Computed values

[r2SCAN+rVV10] Bi4Se3S3 (Pmn21): net spin moment = 0.00 Bohr magnetons per atom
[DFT-PBE] NaBH4 (Ama2): crystallographic density Dx = 0.97 g/cm³, energy above the lowest-energy combination of other phases = 15 meV/atom, E_coh = 3.05 eV per atom [lab value: NaBH4 (Fm-3m): density 1.08 g/cm³]
[DFT-PBE] PdPtAl (Pnma): crystallographic density Dx = 12.27 g/cm³, energy above the lowest-energy combination of other phases = -29 meV/atom, E_coh = 5.09 eV per atom, DOS(EF) = 0.46 per eV per atom
[a fit to the RPA's screening (on r2SCAN's bands)] GeCl2 (Pnma): reciprocal screening length = 1.24 Å⁻¹
[the Bethe-Salpeter equation (on r2SCAN's bands)] Na2ZnTiO4 (C2): Bethe-Salpeter binding energy Eb of the first singlet exciton = 1.318 eV, energy separation from S1 to the first bright excitonic state = 399 meV, energy difference ΔE between the first non-dark singlet state and the lowest singlet state = 0.000 meV, total oscillator strength density of the lowest-lying bright exciton = 0.35 per nm³, polarization-maximized oscillator strength of the lowest bright excitonic transition = 1.0 per nm³, singlet–triplet energy gap ΔEST = 124.3 meV
[PBE0] SrSnN2 (I-42d): cell volume per atom = 16.9 Å³ per atom
[DFT-HSE06] Pb2LaSbO6 (R3): formation energy per atom = -1.80 eV per atom
[r2SCAN+rVV10] WOCl3 (P42/n): crystallographic density Dx = 4.69 g/cm³, energy above the lowest-energy combination of other phases = -15 meV/atom, E_coh = 4.52 eV per atom
[DFT-r2SCAN] MgH(BH4) (I212121): cell volume per atom = 15.7 Å³ per atom
[DFT-r2SCAN] Ni2ScSbO6 (R3): incompressibility = 192 GPa
[DFT-r2SCAN] Tl3VO4 (R3m), no spin: formation energy per atom = -1.65 eV per atom
[DFT-r2SCAN] EuBi2O4I (P4/mmm): cell volume per atom = 18.9 Å³ per atom [lab value: volume 18.52 Å³/atom (diffraction)]